We ran HSE06@PBE on polar orthorhombic HfO₂ (space group Pca2₁) (+0.8% (010) biaxial strain) and found that its calculated minimum direct band gap is 6.510 eV. As measured, unstrained HfO2 (phase not stated) has a smallest direct gap of 5.9 eV.

We ran r2SCAN on Ga5P4As (space group I-4m2) and found that its calculated minimum direct band gap is 1.716 eV. Experimentally, GaP0.8As0.2 (alloy, F-43m) has a smallest direct gap of 2.44 eV (polycrystal, 1e+17 carriers per cm³, 300 K, electroreflectance).

We ran r2SCAN on NaNbO₃ (space group R3m) (-0.75% (0001) biaxial strain) and found that its calculated minimum direct band gap is 3.846 eV. In the lab, unstrained NaNbO3 (Pbcm) shows a smallest direct gap of 4.45 eV (295 K, spectroscopic ellipsometry).

When Cd₄SeTe₃ (space group Pmm2) (-4.5% (100) biaxial strain) is calculated with r2SCAN, the calculated minimum direct band gap is 0.877 eV.

When rhombohedral Al4C3 (space group R-3m) (-1.5% biaxial strain in the (0001) plane) is calculated with HSE06, the calculated minimum direct band gap is 2.938 eV.

When Hf₄SSe₇ (space group P3m1) is calculated with PBEsol, the calculated minimum direct band gap is 1.161 eV.

We ran WC on rocksalt MgS (space group Fm3̄m) and found that its calculated minimum direct band gap is 3.715 eV.

We ran LDA on a nanosheet of VReSe₄ (same cell size and shape as VReS₄) and found that its calculated minimum direct band gap is 1.278 eV.

We ran HSE06 on Ru₄Ge₃Si (space group R3) (remark: doubtful: the step to a band edge, which was taken from another method's bands, may not hold here) and found that its calculated minimum direct band gap is 0.684 eV.

When a nanosheet of Ge₄S₂SeTe is calculated with HSE06, the calculated minimum direct band gap is 1.310 eV.

We ran GLLB-SC on ZrNBr (space group Pmmn) (on the lattice of ZrNI) and found that its calculated minimum direct band gap is 3.458 eV.

When Ga₄Al₂P₃As₃ (space group P3m1) is calculated with r2SCAN+D3(BJ), the calculated minimum direct band gap is 1.234 eV.

When GeSi₂ (space group P3̄m1) (-2% (0001) biaxial strain) is calculated with GW (G0W0 from PBEsol), the calculated minimum direct band gap is 2.091 eV.

We ran HSE06@PBE on Be4TeO7 (space group F-43m) (-0.5% biaxial strain in the (111) plane) and found that its calculated minimum direct band gap is 3.352 eV.

We ran B3LYP on ScBiO₃ (space group P6₃/mmc) and found that its calculated minimum direct band gap is 3.292 eV.

When K₂GeF₆ (space group P3̄m1) (-0.75% [0001] uniaxial strain) is calculated with HSE06@PBE, the calculated minimum direct band gap is 8.476 eV.